Relaxed structures from a DFT study of interstitial Si in CdTe (F-43m)

They can include metastable forms and reference structures, such as a clean host or a free molecule. Learned potentials proposed many of the starting structures, and made any amorphous part.

A periodic cell (Cd64SiTe64, charge +2), relaxed in r2SCAN+rVV10:
129
Lattice="-13.0339 0 13.0339 0 13.0339 13.0339 -13.0339 13.0339 0" pbc="T T T"
Cd -3.263 3.272 0.008
Cd -0.101 0.115 0.101
Cd -6.418 6.43 0.1
Cd -9.778 9.785 0.173
Cd -3.258 0.017 3.259
Cd -6.509 3.272 3.256
Cd -0.008 3.271 3.263
Cd -9.773 6.522 3.297
Cd -13.04 9.79 3.296
Cd -6.519 9.776 3.298
Cd -9.787 13.045 3.297
Te -4.886 4.898 4.888
Te -8.149 8.153 4.905
Te -11.403 11.406 4.904
Te -14.661 14.671 4.89
Cd -6.415 0.116 6.415
Cd -0.097 6.429 6.42
Cd -9.768 3.3 6.513
Cd -3.254 3.271 6.509
Cd -13.029 6.526 6.522
Cd -6.516 6.52 6.517
Cd -16.255 9.789 6.511
Cd -9.778 9.778 6.536
Cd -3.294 9.776 6.52
Cd -13.036 13.039 6.516
Cd -6.525 13.028 6.526
Cd -9.781 16.259 6.517
Te -8.148 4.902 8.148
Te -11.405 8.144 8.148
Te -14.648 11.405 8.148
Te -11.402 14.65 8.15
Te -4.9 8.151 8.15
Te -8.146 11.405 8.151
Te -17.911 14.679 8.17
Te -14.667 17.923 8.174
Cd -9.774 0.19 9.773
Cd -13.038 3.3 9.782
Cd -6.513 3.301 9.767
Cd -16.256 6.521 9.777
Cd -9.775 6.531 9.775
Cd -3.294 6.521 9.774
Cd -19.376 9.783 9.772
Cd -13.018 9.778 9.774
Cd -6.532 9.776 9.779
Cd -0.172 9.781 9.78
Cd -16.254 13.042 9.765
Cd -9.776 13.02 9.778
Cd -3.295 13.042 9.786
Cd -13.035 16.259 9.771
Cd -6.514 16.257 9.783
Cd -9.774 19.393 9.779
Te -11.403 4.902 11.402
Te -8.146 8.144 11.405
Te -14.649 8.151 11.401
Te -17.885 11.44 11.43
Te -11.402 11.402 11.406
Te -4.901 11.405 11.403
Te -8.147 14.65 11.405
Te -21.149 14.704 11.432
Te -14.661 14.663 11.415
Te -17.921 17.923 11.415
Te -11.43 17.89 11.434
Te -14.696 21.157 11.439
Cd -9.781 3.299 13.035
Cd -13.035 6.519 13.035
Cd -6.521 6.524 13.03
Cd -16.254 9.775 13.033
Cd -9.772 9.774 13.019
Cd -3.295 9.789 13.04
Cd -13.025 13.028 13.027
Cd -6.513 13.038 13.038
Cd -19.535 13.051 13.049
Cd -16.291 16.293 13.036
Cd -9.768 16.257 13.039
Cd -13.047 19.536 13.053
Te -11.402 8.151 14.649
Te -8.148 11.405 14.649
Te -14.665 4.898 14.666
Te -17.915 8.183 14.67
Te -21.155 11.442 14.7
Te -14.661 11.418 14.663
Te -24.414 14.68 14.672
Te -17.913 14.672 14.672
Te -11.415 14.663 14.664
Te -4.889 14.672 14.662
Te -21.17 17.923 14.663
Te -14.669 17.913 14.673
Te -8.173 17.924 14.669
Te -17.92 21.173 14.664
Te -11.435 21.16 14.699
Te -14.668 24.423 14.669
Cd -16.293 6.523 16.293
Cd -9.779 6.52 16.255
Cd -13.032 9.775 16.257
Cd -6.511 9.788 16.256
Cd -16.292 13.035 16.293
Cd -9.766 13.04 16.256
Cd -19.549 16.293 16.293
Cd -13.035 16.292 16.295
Cd -16.292 19.549 16.294
Te -14.669 8.181 17.917
Te -17.922 11.418 17.925
Te -11.428 11.437 17.89
Te -21.17 14.664 17.924
Te -14.669 14.669 17.915
Te -8.171 14.679 17.911
Te -24.411 17.922 17.918
Te -17.912 17.912 17.915
Te -11.416 17.925 17.923
Te -21.147 21.156 17.887
Te -14.663 21.174 17.921
Te -17.916 24.422 17.916
Cd -9.77 9.779 19.38
Cd -13.047 13.05 19.536
Cd -19.535 19.535 19.536
Cd -16.29 16.291 19.55
Te -17.887 21.159 21.147
Te -14.695 11.44 21.157
Te -17.921 14.664 21.17
Te -11.434 14.705 21.15
Te -21.152 17.891 21.156
Te -14.662 17.924 21.169
Te -24.43 21.198 21.189
Te -21.186 24.444 21.188
Si -22.808 22.831 22.81
Te -14.673 14.68 24.414
Te -17.917 17.924 24.411
Te -21.185 21.201 24.433
Te -24.43 24.445 24.43

A periodic cell (Cd64SiTe64, charge +4), relaxed in r2SCAN+rVV10:
129
Lattice="-13.0339 0 13.0339 0 13.0339 13.0339 -13.0339 13.0339 0" pbc="T T T"
Cd -3.274 3.307 0.107
Cd -9.582 9.723 0.148
Cd -6.524 3.23 3.292
Cd -0.109 3.309 3.275
Cd -3.293 6.545 3.292
Cd -9.781 13.043 3.261
Cd -3.459 0.159 3.46
Cd -9.576 6.289 3.461
Cd -12.885 9.722 3.455
Te -4.893 4.874 4.892
Te -8.139 8.175 4.904
Te -11.371 11.469 4.943
Te -14.64 14.64 4.917
Cd -3.295 3.232 6.526
Cd -9.764 3.251 6.511
Cd -6.522 6.502 6.52
Cd -9.786 16.296 6.53
Cd -13.046 6.52 6.558
Cd -16.279 9.755 6.571
Cd -9.764 9.776 6.565
Cd -13.049 13.027 6.608
Te -8.149 4.876 8.148
Te -11.416 8.157 8.149
Te -4.907 8.176 8.137
Te -8.144 11.434 8.144
Te -17.945 14.628 8.146
Te -14.633 17.875 8.121
Te -14.674 11.389 8.173
Te -11.393 14.665 8.156
Cd -9.582 0.178 9.578
Cd -3.464 6.29 9.575
Cd -0.144 9.729 9.583
Cd -9.747 6.549 9.746
Cd -12.935 3.314 9.763
Cd -6.513 3.252 9.764
Cd -16.282 6.514 9.794
Cd -19.507 9.745 9.807
Cd -13.028 9.778 9.798
Cd -6.565 9.777 9.764
Cd -16.301 13.031 9.778
Cd -9.79 13.023 9.789
Cd -13.052 16.236 9.785
Cd -6.53 16.295 9.785
Cd -9.769 19.524 9.768
Te -11.41 4.959 11.406
Te -14.676 8.158 11.4
Te -8.149 8.156 11.415
Te -17.907 11.387 11.407
Te -11.41 11.406 11.408
Te -4.941 11.469 11.369
Te -21.158 14.647 11.439
Te -14.667 14.633 11.41
Te -8.156 14.663 11.392
Te -11.37 17.863 11.369
Te -14.712 21.074 11.353
Te -17.951 17.893 11.455
Cd -9.769 3.315 12.933
Cd -3.455 9.718 12.881
Si -13.036 0.092 13.036
Cd -19.516 6.501 13.042
Cd -6.561 6.519 13.047
Cd -13.039 6.593 13.036
Cd -16.281 9.774 13.049
Cd -9.8 9.778 13.026
Cd -19.471 13.027 13.03
Cd -13.04 13.009 13.039
Cd -6.608 13.025 13.047
Cd -16.289 16.237 13.024
Cd -13.038 19.295 13.036
Cd -13.032 22.597 13.033
Cd -9.786 16.234 13.051
Te -24.589 14.588 14.52
Te -14.513 24.623 14.512
Te -4.916 14.638 14.639
Te -8.121 17.873 14.632
Te -14.667 4.954 14.666
Te -17.93 8.153 14.662
Te -11.402 8.157 14.673
Te -14.669 11.403 14.667
Te -8.173 11.388 14.672
Te -21.135 11.467 14.706
Te -11.41 14.631 14.666
Te -17.919 14.666 14.682
Te -21.218 17.886 14.668
Te -14.708 17.868 14.706
Te -11.355 21.074 14.715
Te -17.912 21.181 14.677
Cd -9.797 6.514 16.281
Cd -19.512 9.773 16.313
Cd -13.051 9.775 16.277
Cd -6.57 9.756 16.278
Cd -16.288 13.021 16.284
Cd -9.779 13.03 16.3
Cd -13.026 16.237 16.287
Cd -19.544 16.298 16.29
Cd -16.307 19.531 16.306
Te -14.662 8.152 17.928
Te -17.932 11.432 17.93
Te -11.408 11.385 17.904
Te -8.145 14.627 17.943
Te -21.206 14.688 17.902
Te -14.686 14.665 17.915
Te -24.445 17.884 17.893
Te -17.93 17.923 17.928
Te -11.456 17.892 17.949
Te -21.191 21.148 17.919
Te -14.678 21.181 17.911
Te -17.935 24.356 17.935
Cd -13.043 6.503 19.517
Cd -9.808 9.744 19.505
Cd -16.315 9.771 19.51
Cd -13.034 13.026 19.465
Cd -16.292 16.298 19.541
Cd -19.555 13.063 19.553
Cd -19.557 19.546 19.555
Cd -19.571 26.007 19.571
Te -14.707 11.465 21.132
Te -11.442 14.646 21.152
Te -17.903 14.688 21.204
Te -21.18 17.917 21.179
Te -14.669 17.887 21.213
Te -17.921 21.148 21.189
Te -24.439 21.165 21.196
Te -21.196 24.34 21.194
Cd -16.295 13.043 22.81
Te -17.891 17.882 24.443
Te -21.195 21.164 24.438
Te -14.52 14.586 24.587
Te -24.591 24.625 24.591

A periodic cell (Cd64SiTe64), relaxed in r2SCAN+rVV10:
129
Lattice="-13.0339 0 13.0339 0 13.0339 13.0339 -13.0339 13.0339 0" pbc="T T T"
Cd -3.261 6.495 3.232
Cd -0.03 3.284 3.268
Cd -6.659 9.603 3.261
Cd -13.051 9.834 3.258
Cd -7.336 4.049 3.774
Si -9.279 5.746 4.189
Te -14.699 14.646 4.835
Te -4.895 4.923 4.9
Te -11.399 11.422 4.872
Te -8.232 8.008 5.092
Cd -3.282 3.225 6.469
Cd -16.268 9.839 6.478
Cd -3.294 9.776 6.487
Cd -19.461 13.069 6.495
Cd -13.059 13.065 6.476
Cd -9.878 9.783 6.564
Cd -6.378 6.523 6.661
Cd -13.104 6.698 6.663
Cd -9.724 3.013 6.773
Te -8.133 11.376 8.083
Te -11.416 14.674 8.107
Te -14.698 17.925 8.085
Te -8.1 4.855 8.194
Te -4.881 8.241 8.239
Te -14.65 11.439 8.153
Te -17.911 14.699 8.188
Te -11.419 8.207 8.293
Cd -3.303 6.47 9.733
Cd -16.217 6.576 9.694
Cd -19.51 9.859 9.688
Cd -9.795 12.982 9.68
Cd -13.065 16.311 9.708
Cd -9.742 6.481 9.793
Cd -22.747 13.054 9.774
Cd -16.264 13.075 9.798
Cd -13.107 3.289 9.861
Cd -13.064 9.875 9.887
Cd -6.552 9.854 9.86
Cd -19.522 16.306 9.871
Te -8.105 14.559 11.277
Te -11.436 17.941 11.332
Te -14.763 21.225 11.299
Te -11.409 4.896 11.426
Te -14.683 8.178 11.442
Te -8.155 8.153 11.43
Te -17.907 11.432 11.407
Te -14.631 14.705 11.427
Te -11.39 11.484 11.469
Te -4.912 11.489 11.457
Te -21.162 14.654 11.463
Te -17.879 17.925 11.482
Cd -19.331 6.653 12.723
Cd -22.752 9.946 12.85
Cd -9.785 16.186 12.804
Cd -13.174 19.553 12.858
Cd -3.269 9.816 13.021
Cd -13.044 6.53 13.051
Cd -16.289 9.835 13.081
Cd -9.768 9.802 13.065
Cd -19.512 13.03 13.084
Cd -12.988 13.148 13.113
Cd -6.43 13.199 13.143
Cd -3.409 16.223 13.147
Cd -22.822 16.294 13.056
Cd -16.225 16.307 13.112
Cd -19.537 19.584 13.06
Te -7.831 17.751 14.043
Te -11.645 21.473 14.26
Te -14.685 4.874 14.635
Te -17.93 8.146 14.65
Te -8.12 11.453 14.647
Te -11.407 8.159 14.673
Te -21.182 11.382 14.68
Te -14.628 11.454 14.679
Te -24.464 14.674 14.67
Te -17.894 14.676 14.699
Te -11.329 14.784 14.709
Te -21.18 17.936 14.662
Te -14.577 17.964 14.713
Te -17.916 21.223 14.678
Te -14.699 24.489 14.658
Te -5.135 14.923 14.892
Cd -9.895 19.51 14.94
Cd -3.373 13.168 16.12
Cd -9.774 6.528 16.294
Cd -13.04 9.777 16.306
Cd -6.527 9.828 16.308
Cd -16.305 13.006 16.329
Cd -9.759 13.037 16.291
Cd -22.808 13.06 16.269
Cd -19.553 16.315 16.288
Cd -16.294 19.572 16.275
Cd -12.899 16.421 16.394
Te -14.69 8.149 17.905
Te -18.002 11.317 17.85
Te -11.416 11.428 17.912
Te -21.178 14.674 17.902
Te -14.627 14.7 17.873
Te -24.445 17.934 17.913
Te -17.913 17.942 17.905
Te -21.182 21.203 17.913
Te -14.646 21.206 17.897
Te -17.875 24.491 17.871
Te -8.161 14.638 17.965
Te -11.414 17.861 18.378
Cd -13.044 6.538 19.53
Cd -9.78 9.804 19.535
Cd -19.535 13.022 19.496
Cd -13.061 13.045 19.531
Cd -22.806 16.308 19.531
Cd -16.291 16.282 19.507
Cd -19.54 19.58 19.533
Te -14.711 11.422 21.136
Te -17.92 14.655 21.123
Te -14.654 17.906 21.145
Te -17.889 21.223 21.13
Te -21.164 24.496 21.117
Te -21.172 17.939 21.152
Te -24.449 21.202 21.154
Te -11.526 14.591 21.318
Cd -13.062 9.799 22.756
Cd -16.307 13.05 22.802
Cd -19.544 16.302 22.777
Cd -22.805 19.571 22.769
Te -17.777 17.892 24.293
Te -21.159 21.264 24.323
Te -24.49 24.525 24.348
Te -14.75 14.688 24.49
Cd -13.064 13.064 26.055

A periodic cell (Cd64SiTe64, charge +1, atomic moments summing to 0.4 μB), relaxed in r2SCAN+rVV10:
129
Lattice="-13.0339 0 13.0339 0 13.0339 13.0339 -13.0339 13.0339 0" pbc="T T T"
Cd -0.06 3.26 3.242
Cd -3.242 6.449 3.242
Si -8.648 10.85 4.366
Te -4.912 4.873 4.868
Te -8.142 8.183 4.881
Te -11.371 11.405 4.906
Te -14.684 14.638 4.87
Cd -6.878 12.64 6.149
Cd -3.276 3.246 6.505
Cd -0.012 6.485 6.495
Cd -9.813 16.34 6.536
Cd -6.456 6.504 6.567
Cd -13.075 13.071 6.567
Cd -9.924 9.633 6.817
Te -8.157 4.877 8.117
Te -14.691 11.376 8.127
Te -17.941 14.643 8.125
Te -14.675 17.903 8.132
Te -11.582 7.954 8.205
Te -4.862 8.16 8.163
Te -11.404 14.667 8.157
Te -8.218 11.319 8.258
Cd -3.392 13.032 9.638
Cd -6.525 3.247 9.757
Cd -9.787 6.446 9.793
Cd -6.497 9.731 9.846
Cd -13.094 9.753 9.78
Cd -16.311 13.024 9.764
Cd -9.819 13.046 9.835
Cd -13.047 16.295 9.78
Cd -16.281 19.53 9.783
Cd -9.796 19.547 9.765
Cd -13.022 22.783 9.766
Te -11.46 4.834 11.37
Te -14.701 8.071 11.354
Te -8.182 8.1 11.399
Te -17.945 11.377 11.385
Te -11.443 11.356 11.392
Te -4.878 11.397 11.416
Te -21.193 14.636 11.386
Te -14.676 14.647 11.389
Te -8.151 14.661 11.405
Te -17.932 17.905 11.391
Te -11.41 17.918 11.404
Te -14.662 21.174 11.405
Cd -0.13 12.959 12.905
Cd -6.587 19.414 12.897
Cd -9.787 3.256 12.979
Cd -13.06 6.481 13.003
Cd -6.537 6.486 13.019
Cd -9.804 9.742 13.021
Cd -16.274 9.75 12.961
Cd -13.052 13.01 13.009
Cd -6.547 13.001 13.022
Cd -19.502 13.073 13.007
Cd -3.302 16.244 12.981
Cd -16.284 16.295 13.017
Cd -9.794 16.278 13.031
Cd -13.04 19.545 13.029
Cd -16.301 22.781 13.043
Cd -9.784 22.795 13.033
Te -17.858 7.959 14.478
Te -24.611 14.704 14.492
Te -14.7 4.839 14.602
Te -11.436 8.102 14.626
Te -14.668 11.354 14.616
Te -8.175 11.371 14.641
Te -11.42 14.63 14.639
Te -4.912 14.637 14.646
Te -21.218 17.899 14.63
Te -17.95 21.153 14.647
Te -21.179 11.405 14.703
Te -17.904 14.668 14.667
Te -14.662 17.918 14.658
Te -8.162 17.904 14.667
Te -11.409 21.187 14.663
Te -14.678 24.42 14.675
Cd -19.234 9.65 16.134
Cd -16.214 13.049 16.245
Cd -22.958 13.317 16.177
Cd -9.805 6.494 16.262
Cd -13.04 9.742 16.258
Cd -6.547 9.748 16.27
Cd -9.794 13.004 16.268
Cd -3.296 13.015 16.282
Cd -19.534 16.338 16.255
Cd -13.022 16.283 16.267
Cd -6.534 16.256 16.279
Cd -16.302 19.546 16.272
Cd -9.793 19.55 16.267
Cd -13.033 22.803 16.289
Te -17.795 11.327 17.847
Te -14.66 8.096 17.877
Te -11.422 11.37 17.887
Te -8.166 14.632 17.897
Te -21.245 14.75 17.857
Te -14.648 14.668 17.913
Te -24.472 17.897 17.881
Te -17.918 17.917 17.916
Te -11.392 17.907 17.903
Te -21.212 21.152 17.888
Te -14.678 21.183 17.904
Te -17.953 24.412 17.898
Cd -9.797 9.748 19.519
Cd -13.038 13.002 19.517
Cd -6.535 13.013 19.53
Cd -9.78 16.259 19.532
Cd -13.168 19.414 19.477
Cd -19.587 19.529 19.515
Cd -16.334 22.789 19.531
Cd -16.208 9.73 19.564
Cd -16.437 16.137 19.552
Te -18.157 14.404 20.938
Te -14.77 17.805 21.13
Te -21.202 24.413 21.146
Te -14.645 11.399 21.187
Te -11.415 14.64 21.153
Te -21.185 17.917 21.184
Te -24.454 21.153 21.15
Te -17.949 21.152 21.152
Cd -19.543 16.137 22.659
Cd -9.784 13.016 22.772
Cd -13.082 16.246 22.763
Cd -16.34 19.487 22.758
Cd -19.569 22.792 22.767
Te -14.765 14.617 24.334
Te -17.967 17.805 24.329
Te -21.196 21.184 24.422
Te -24.426 24.421 24.424

A periodic cell (Cd64SiTe64, charge +3, atomic moments summing to 0.6 μB), relaxed in r2SCAN+rVV10:
129
Lattice="-13.0339 0 13.0339 0 13.0339 13.0339 -13.0339 13.0339 0" pbc="T T T"
Cd -3.261 3.304 0.084
Cd -6.5 3.224 3.299
Cd -0.069 3.305 3.269
Cd -3.284 6.538 3.298
Cd -3.412 0.133 3.437
Cd -9.608 6.329 3.421
Cd -12.985 9.746 3.421
Te -4.872 4.862 4.907
Te -8.128 8.162 4.899
Te -11.373 11.441 4.907
Te -14.623 14.645 4.916
Cd -13.031 6.502 6.548
Cd -6.512 6.492 6.519
Cd -9.762 9.774 6.541
Cd -16.285 16.27 6.544
Cd -9.77 16.281 6.521
Cd -16.273 9.745 6.557
Cd -13.02 13.013 6.581
Te -8.155 4.864 8.13
Te -11.407 8.152 8.134
Te -4.896 8.164 8.136
Te -8.14 11.417 8.14
Te -17.925 14.623 8.136
Te -14.612 17.885 8.145
Te -14.66 11.385 8.157
Te -11.384 14.657 8.154
Cd -9.62 0.131 9.602
Cd -3.42 6.329 9.616
Cd -6.529 3.225 9.736
Cd -9.747 6.539 9.737
Cd -12.961 3.31 9.763
Cd -16.279 6.508 9.787
Cd -19.505 9.744 9.802
Cd -13.024 9.768 9.785
Cd -6.539 9.779 9.766
Cd -16.289 13.019 9.775
Cd -9.775 13.017 9.785
Cd -13.018 16.241 9.802
Cd -6.514 16.281 9.776
Cd -9.749 19.514 9.771
Te -11.4 4.948 11.396
Te -14.668 8.151 11.397
Te -8.145 8.151 11.396
Te -17.901 11.386 11.409
Te -11.403 11.395 11.401
Te -4.904 11.444 11.376
Te -21.166 14.638 11.426
Te -14.66 14.632 11.405
Te -8.144 14.657 11.394
Te -17.958 17.875 11.418
Te -11.357 17.876 11.395
Te -14.699 21.11 11.359
Cd -9.768 3.303 12.949
Si -13.032 0.093 13.033
Cd -6.564 6.493 13.017
Cd -13.034 6.569 13.034
Cd -3.416 9.745 12.983
Cd -16.275 9.766 13.047
Cd -9.788 9.767 13.022
Cd -19.492 13.018 13.033
Cd -13.033 13.005 13.034
Cd -6.57 13.017 13.033
Cd -16.3 16.241 13.009
Cd -13.031 19.359 13.033
Cd -13.031 22.696 13.037
Cd -19.499 6.489 13.051
Cd -22.643 9.746 13.078
Cd -9.762 16.24 13.059
Te -24.542 14.648 14.556
Te -4.897 14.638 14.642
Te -14.621 24.511 14.622
Te -14.664 4.948 14.674
Te -17.919 8.149 14.671
Te -11.397 8.15 14.669
Te -21.156 11.443 14.688
Te -14.661 11.396 14.668
Te -8.159 11.386 14.659
Te -11.405 14.632 14.663
Te -17.919 14.657 14.673
Te -21.204 17.884 14.662
Te -14.705 17.877 14.673
Te -8.105 17.875 14.651
Te -17.938 21.137 14.665
Te -11.357 21.11 14.705
Cd -9.786 6.507 16.279
Cd -6.557 9.743 16.266
Cd -19.523 9.778 16.301
Cd -13.039 9.768 16.283
Cd -16.287 13.02 16.284
Cd -9.774 13.018 16.292
Cd -22.832 13.054 16.265
Cd -13.044 16.243 16.266
Cd -19.549 16.282 16.29
Cd -16.313 19.516 16.297
Te -14.656 8.15 17.931
Te -17.923 11.417 17.926
Te -11.403 11.385 17.912
Te -8.139 14.622 17.933
Te -21.2 14.66 17.899
Te -14.677 14.659 17.914
Te -24.429 17.888 17.904
Te -17.929 17.904 17.927
Te -11.449 17.884 17.924
Te -21.181 21.146 17.915
Te -14.683 21.14 17.925
Te -17.926 24.354 17.922
Cd -13.03 6.5 19.517
Cd -9.788 9.746 19.51
Cd -16.298 9.776 19.526
Cd -19.549 13.046 19.549
Cd -13.041 13.016 19.487
Cd -16.293 16.284 19.546
Cd -9.776 16.27 19.526
Cd -19.549 19.538 19.551
Cd -19.549 26.011 19.553
Te -14.687 11.442 21.159
Te -11.44 14.647 21.155
Te -17.898 14.661 21.199
Te -21.167 17.902 21.174
Te -14.667 17.892 21.195
Te -24.411 21.138 21.175
Te -17.916 21.148 21.186
Te -21.173 24.355 21.182
Cd -13.074 9.747 22.643
Cd -16.263 13.057 22.834
Te -17.892 17.883 24.437
Te -21.155 21.134 24.435
Te -14.554 14.649 24.546
Te -24.476 24.507 24.479

A periodic cell (Cd64SiTe64, charge -2), relaxed in r2SCAN+rVV10:
129
Lattice="-13.0339 0 13.0339 0 13.0339 13.0339 -13.0339 13.0339 0" pbc="T T T"
Cd -3.3 3.315 0.036
Cd -6.46 6.397 0.092
Cd -0.753 0.462 0.752
Cd -6.584 9.822 3.249
Cd -0.028 3.312 3.301
Cd -3.312 6.551 3.321
Cd -6.636 3.297 3.37
Cd -3.794 0.351 3.794
Te -11.459 11.413 4.816
Te -8.175 8.16 4.902
Te -4.945 4.916 4.951
Te -14.717 14.787 5.004
Cd -0.081 6.394 6.472
Cd -9.822 9.822 6.483
Cd -13.087 13.006 6.479
Cd -9.744 16.211 6.479
Cd -9.845 3.267 6.612
Cd -3.362 3.299 6.641
Cd -6.563 6.575 6.569
Cd -3.244 9.817 6.598
Te -11.44 8.186 8.135
Te -14.716 11.413 8.142
Te -8.136 11.396 8.145
Te -11.406 14.612 8.114
Te -8.187 4.928 8.19
Te -4.895 8.155 8.189
Te -18.023 14.657 8.215
Te -14.699 17.892 8.212
Cd -6.475 16.212 9.75
Cd -9.728 19.453 9.736
Cd -6.598 3.276 9.842
Cd -13.048 3.353 9.788
Cd -9.791 6.609 9.8
Cd -13.066 9.808 9.777
Cd -6.475 9.822 9.833
Cd -16.351 13.026 9.804
Cd -9.769 13.019 9.777
Cd -3.192 13.011 9.823
Cd -13.01 16.245 9.77
Cd -16.359 19.502 9.834
Cd -23.245 13.04 10.242
Te -14.61 21.087 11.273
Te -11.424 4.976 11.434
Te -14.698 8.175 11.419
Te -17.99 11.396 11.417
Te -11.416 11.411 11.425
Te -14.678 14.648 11.409
Te -8.111 14.616 11.414
Te -11.386 17.869 11.393
Te -8.128 8.185 11.451
Te -4.808 11.407 11.475
Te -21.256 14.69 11.458
Te -17.985 17.907 11.471
Cd -15.757 23.102 12.935
Te -12.873 24.127 12.879
Cd -16.343 9.796 13.049
Cd -9.765 16.249 13.023
Cd -13.011 19.57 13.012
Cd -9.783 3.353 13.061
Cd -13.074 6.567 13.079
Cd -9.77 9.807 13.076
Cd -19.642 13.021 13.068
Cd -13.053 13.037 13.064
Cd -6.478 13.004 13.09
Cd -16.283 16.304 13.056
Cd -19.478 19.654 13.136
Te -17.728 21.33 14.536
Te -21.271 11.323 14.601
Te -11.26 21.072 14.615
Te -14.706 4.936 14.712
Te -17.955 8.155 14.697
Te -11.413 8.173 14.707
Te -14.681 11.395 14.69
Te -8.136 11.412 14.726
Te -17.93 14.641 14.652
Te -11.4 14.648 14.689
Te -24.465 14.766 14.706
Te -5.003 14.787 14.72
Te -14.66 17.943 14.667
Te -8.203 17.895 14.708
Te -21.161 17.988 14.693
Te -15.312 24.642 15.332
Cd -12.886 23.126 15.736
Cd -22.84 13.013 16.229
Cd -19.416 22.784 16.235
Cd -16.309 13.044 16.321
Cd -19.518 16.32 16.278
Cd -13.048 16.307 16.29
Cd -22.803 19.586 16.348
Cd -16.26 19.675 16.286
Cd -13.044 9.792 16.354
Cd -9.796 13.024 16.364
Cd -9.82 19.5 16.377
Te -14.508 21.341 17.731
Te -17.919 11.372 17.929
Te -21.148 14.623 17.854
Te -14.641 14.644 17.94
Te -24.409 17.891 17.931
Te -17.87 17.958 17.881
Te -21.108 21.206 17.9
Te -14.69 8.15 17.968
Te -11.412 11.394 18.001
Te -8.208 14.657 18.035
Te -11.464 17.906 17.996
Te -18.19 24.424 18.203
Cd -16.217 22.78 19.42
Cd -19.536 13.033 19.541
Cd -16.274 16.314 19.531
Cd -19.532 19.53 19.545
Cd -13.131 19.656 19.486
Cd -22.737 22.79 19.59
Cd -13.062 13.021 19.654
Cd -19.832 26.01 19.842
Te -24.343 20.936 20.986
Te -21.123 17.817 21.129
Te -17.885 21.208 21.114
Te -17.849 14.618 21.159
Te -14.685 17.985 21.167
Te -14.6 11.325 21.284
Te -11.445 14.675 21.277
Te -21.435 24.443 21.445
Cd -25.753 22.657 22.713
Cd -19.577 22.792 22.741
Cd -16.337 19.585 22.809
Si -24.126 23.919 24.144
Te -20.971 20.933 24.344
Te -17.925 17.893 24.414
Te -14.703 14.773 24.471
Cd -22.703 22.638 25.762

A periodic cell (Cd64SiTe64, charge -1, atomic moments summing to 0.5 μB), relaxed in r2SCAN+rVV10:
129
Lattice="-13.0339 0 13.0339 0 13.0339 13.0339 -13.0339 13.0339 0" pbc="T T T"
Cd -3.282 3.305 0.071
Cd -6.383 6.369 0.127
Cd -0.499 0.427 0.394
Cd -9.791 12.949 3.182
Cd -6.555 3.262 3.33
Cd -3.247 6.534 3.327
Cd -13.016 16.33 3.328
Cd -3.547 0.143 3.603
Te -4.897 4.898 4.93
Te -8.157 8.152 4.879
Te -11.423 11.399 4.868
Te -14.671 14.72 4.964
Cd -9.778 3.326 6.508
Cd -13.054 6.575 6.487
Cd -6.528 6.56 6.529
Cd -16.226 9.75 6.479
Cd -9.771 9.795 6.503
Cd -13.035 13.023 6.52
Cd -9.735 16.214 6.487
Cd -13.032 19.518 6.548
Cd -16.314 16.319 6.589
Cd -19.642 13.022 6.659
Te -11.41 8.174 8.143
Te -8.133 11.409 8.147
Te -8.152 4.927 8.161
Te -4.883 8.158 8.159
Te -14.672 11.41 8.156
Te -11.395 14.648 8.151
Te -17.946 14.679 8.192
Te -14.668 17.922 8.195
Cd -13.029 3.383 9.745
Cd -6.568 3.264 9.805
Cd -16.312 6.539 9.79
Cd -9.775 6.566 9.785
Cd -13.038 9.788 9.788
Cd -6.482 9.809 9.795
Cd -16.315 13.03 9.8
Cd -9.763 13.027 9.787
Cd -3.21 13.003 9.807
Cd -6.489 16.24 9.766
Cd -13.013 16.285 9.793
Cd -16.362 19.501 9.812
Cd -9.715 19.479 9.771
Te -14.7 21.134 11.335
Te -11.404 4.947 11.427
Te -14.673 8.159 11.421
Te -8.136 8.184 11.418
Te -17.947 11.392 11.406
Te -11.405 11.409 11.423
Te -4.845 11.41 11.449
Te -8.129 14.648 11.424
Te -21.239 14.673 11.396
Te -14.661 14.658 11.414
Te -17.978 17.898 11.449
Te -11.397 17.92 11.42
Te -12.771 24.053 12.458
Cd -9.769 3.295 13.031
Cd -16.312 9.789 13.046
Cd -19.611 13.03 13.013
Cd -16.283 16.301 13.044
Cd -9.769 16.289 13.037
Cd -13.027 19.624 13.018
Cd -13.053 6.544 13.07
Cd -6.522 6.555 13.071
Cd -9.772 9.791 13.062
Cd -13.037 13.039 13.057
Cd -6.496 13.025 13.068
Cd -16.141 22.868 13.061
Te -21.2 11.326 14.591
Te -17.935 14.646 14.632
Te -14.649 17.947 14.643
Te -17.883 21.215 14.643
Te -11.307 21.221 14.577
Te -14.655 4.907 14.72
Te -17.896 8.149 14.715
Te -11.404 8.16 14.693
Te -14.66 11.398 14.683
Te -8.145 11.415 14.7
Te -24.435 14.733 14.713
Te -11.398 14.662 14.683
Te -4.925 14.702 14.715
Te -21.188 17.944 14.685
Te -8.167 17.898 14.718
Te -15.004 24.567 15.041
Cd -12.998 22.882 16.115
Cd -19.567 9.806 16.295
Cd -13.02 9.796 16.337
Cd -16.311 13.039 16.284
Cd -9.786 13.037 16.337
Cd -19.546 16.282 16.273
Cd -13.043 16.313 16.283
Cd -22.813 19.564 16.328
Cd -16.292 19.561 16.285
Cd -9.821 19.584 16.273
Cd -19.539 22.783 16.288
Te -14.61 21.221 17.829
Te -17.898 11.389 17.935
Te -21.178 14.599 17.85
Te -14.665 14.663 17.905
Te -17.915 17.91 17.901
Te -11.426 17.953 17.914
Te -21.172 21.181 17.944
Te -14.636 8.154 17.973
Te -11.387 11.401 17.98
Te -8.163 14.656 17.985
Te -24.406 17.918 17.972
Te -18.067 24.384 18.089
Cd -19.54 13.036 19.533
Cd -16.29 16.288 19.543
Cd -16.254 9.8 19.602
Cd -13.044 13.055 19.568
Cd -19.536 19.533 19.552
Cd -22.742 22.832 19.626
Te -11.447 14.764 21.149
Te -21.141 17.841 21.142
Te -14.692 17.984 21.143
Te -17.886 21.18 21.139
Te -14.593 11.39 21.229
Te -17.882 14.62 21.173
Te -24.367 21.092 21.156
Te -21.241 24.485 21.304
Cd -25.899 22.798 22.81
Cd -19.556 22.788 22.763
Cd -10.077 13.105 22.94
Si -23.788 24.001 24.019
Te -14.743 14.835 24.378
Te -17.888 17.872 24.423
Te -20.899 20.895 24.365
Cd -22.579 22.639 25.769
